Computed values

[AM05] In3AsS3 (space group Cm), +4.5% uniaxial strain along [001], other dimensions held: strain energy per atom = 9.203 meV per atom, uniaxial stress (+ tensile, − compressive) = 2.187 GPa
[DFT (PBEsol)] cubic calcium metasilicate perovskite, ε_[001] = +1%, uniaxial: low-frequency dielectric constant = 21.7; vs experimental value: unstrained CaSiO3 (wollastonite, P-1): static permittivity 6
[DFT (PBEsol)] Cu₂InGaTe₄ (space group I-4): computed energy gap = 0.90 eV; vs experimental value: Cu2InGaTe4 (alloy, I-42d): band gap 1.27 eV (film, optical absorption)
[vdW-DF] Sr₂IrRhN₂ (space group Pmmm): atomic volume = 19.4 Å³/atom
[MACE-MPA-0 (machine-learned potential)] TiPtZnIn (space group F-43m): formation energy = -0.42 eV per atom
[DFT (PBEsol)] La₃Zn₂Ge (space group P4/mmm): ρλ along the c-axis = 18.52 10⁻¹⁶ Ω m²
[DFT-LDA] CsPbInCl₆ (space group P312): atomic volume = 33.5 Å³/atom
[r2SCAN meta-GGA] InGa₄As₅ (space group Imm2): atomic volume = 23.8 Å³/atom
[TPSSh] h-magnesium oxide: computed energy gap = 4.34 eV; vs experimental value: MgO (Fm-3m): band gap 7.7 eV (direct, optical)
[BEEF-vdW] L12 Fe₃Ge, ε_[111] = -3%, uniaxial: lowest optical phonon frequency at Γ (imaginary shown as negative) = 169.5 cm^-1
[DFT (PBEsol)] HfZrO (space group P3m1): atomic volume = 15.4 Å³/atom
[r2SCAN+D3(BJ)] Ba₃MoO₆ (space group C2/m), under biaxial strain of +2% in the (010) plane, other dimensions fixed (remark: without LO-TO splitting): highest-frequency Γ mode without LO–TO splitting = 741 cm^-1
[HSE06+D3(BJ)] ZrPtSSe3 (space group P3m1), +0.75% biaxial strain in the (0001) plane: computed energy gap = 0.18 eV
[DFT (PBEsol)] HfPt₂Au (space group I4/mmm), (001)-plane biaxial strain: +1%: lowest optical phonon frequency at Γ (imaginary shown as negative) = 113.3 cm^-1
[HISS] Li₃BrICl (space group Cc): computed energy gap = 5.89 eV
[HSE06 hybrid DFT] Cd₂MgS₂Te (space group I-4m2): lowest optical phonon frequency at Γ (imaginary shown as negative) = 42.30 cm^-1
[DFT (PBEsol)] Ta2N (space group P63/mmc), on the lattice of Mo2N: density of states within about 0.2 eV of the Fermi energy = 0.426 states/eV per atom
[r2SCAN meta-GGA] W2Al2SO7 (space group Imm2): formation energy = -2.21 eV per atom
[HSE06 hybrid DFT] MgHg2Zn3S6 (space group P3m1): atomic volume = 22.3 Å³/atom
[r2SCAN meta-GGA] BaCaGe₄O₁₀ (space group P1) (remark: doubtful: the cell and its end members may not have kept one structure): enthalpy of mixing ΔH_mix from the P-1 end members CaGe₂O₅ and BaGe₂O₅ = 11.78 meV per atom
[HISS] LaCuGa (space group Imm2), in the unit cell of LaPdGa: density of states within about 0.4 eV of the Fermi energy = 0.403 states/eV per atom
[DFT-LDA] ZrAuAl₂ (space group P4/mmm): lowest optical phonon frequency at Γ (imaginary shown as negative) = 89.37 cm^-1
[PET-OMat-S (machine-learned potential)] chalcopyrite zinc germanium arsenide (space group I-42d), under biaxial strain of +3.6% in the (110) plane, other dimensions fixed: lowest optical phonon frequency at Γ (imaginary shown as negative) = 75.68 cm^-1
[HSE06 hybrid DFT] PbSiTeO₆ (space group P312), in the unit cell of PbGeTeO₆: computed energy gap = 3.34 eV